Within r²SCAN, from the Fermi surface, MoRu$_{2}$ (space group C2/m, #12) is found to have a mean plasma frequency of 5.55 eV.
PrAlSi (space group I41md) was studied in rev-vdW-DF2, where its volume equals 22 Å³ per atom.
Within r²SCAN+U, BaAu$_{2}$O$_{4}$ (space group I4$_{1}$/a, #88) is found to have a volume of 15 Å³ per atom. Measurements on BaAu2O4 (I41/a) find a volume of 15.14 Å³/atom (diffraction).
Within r2SCAN, PdSc$_{2}$O$_{4}$ (space group I4/mmm, #139) is found to have a net moment of 0.0 μB per atom.